r²SCAN predicts that rhombohedral Ca₃Mg₃O₁₂Te₂ (R3, rhombohedral) has a static permittivity of 12.0.
r²SCAN gives tetragonal ordered Mg₀.₇₅Zn₀.₂₅Te (I4̄2m, tetragonal) a static permittivity of 8.0.
r²SCAN gives KBi2O2Cl3 (Cmcm) a static permittivity of 51.5.
r²SCAN gives monoclinic Li₂Nd₂O₁₀Ti₃ (P2₁/c, monoclinic) a static permittivity of 93.9.
r²SCAN predicts that orthorhombic LiNaO₄W (Cmcm, orthorhombic) has a static permittivity of 5.8.
r²SCAN gives BaNbVO6 (Pc) a static permittivity of 29.9.
r²SCAN gives tetragonal Na₂O₇SrTa₂ (I4/mmm, tetragonal) a static permittivity of 110.2.
r²SCAN predicts that monoclinic B₃KNa₂O₆ (P2₁/c, monoclinic) has a static permittivity of 7.0.
r²SCAN+rVV10 predicts that SrHfS3 (Pnma) has a static permittivity of 20.1.
r²SCAN predicts that BaZrN2 (P4/nmm) has a static permittivity of 30.0.
r²SCAN predicts that cubic Li₂SbTl (Fm3̄m, cubic) has a static permittivity of 146.8.
r²SCAN predicts that NaBaTeF (P4/nmm) has a static permittivity of 10.4.
r²SCAN+rVV10 gives tetragonal HgSe₄SnTl₂ (I4̄2m, tetragonal) a static permittivity of 26.7.
r²SCAN gives spinel Ge₃N₄ a static permittivity of 14.8. When Ge3N4 (phase not stated) is measured, the static permittivity is 6.5 (film).
r²SCAN+rVV10 predicts that monoclinic BrCl₂GeTl (Cm, monoclinic) has a static permittivity of 26.7.
r²SCAN+D4 predicts that monoclinic ILuO (C2/m, monoclinic) has a static permittivity of 11.6.
r²SCAN+rVV10 gives rhombohedral Ba₂ClN (R3̄m, rhombohedral) a static permittivity of 34.9.
r²SCAN predicts that rhombohedral C₃La₂N₆ (R3̄c, rhombohedral) has a static permittivity of 8.9.
r²SCAN predicts that tetragonal AgBr₂Na (P4/mmm, tetragonal) has a static permittivity of 10.0.
r²SCAN predicts that monoclinic AgNbO₃ (C2/m, monoclinic) has a static permittivity of 13.9. In the lab, AgNbO3 (Pbcm) shows a static permittivity of 120 (powder, dielectric measurement at 1 MHz).
r²SCAN gives RbNaHfF6 (Pna21) a static permittivity of 5.6.
r²SCAN+rVV10 gives skutterudite Ir₂Sn₃Te₃ (R3̄, rhombohedral) a static permittivity of 22.2.
r²SCAN+D4 gives 3R-Cl₂Zr (R3m, rhombohedral) a static permittivity of 9.1.
r²SCAN+rVV10 predicts that KSbP2S6 (P21) has a static permittivity of 17.7.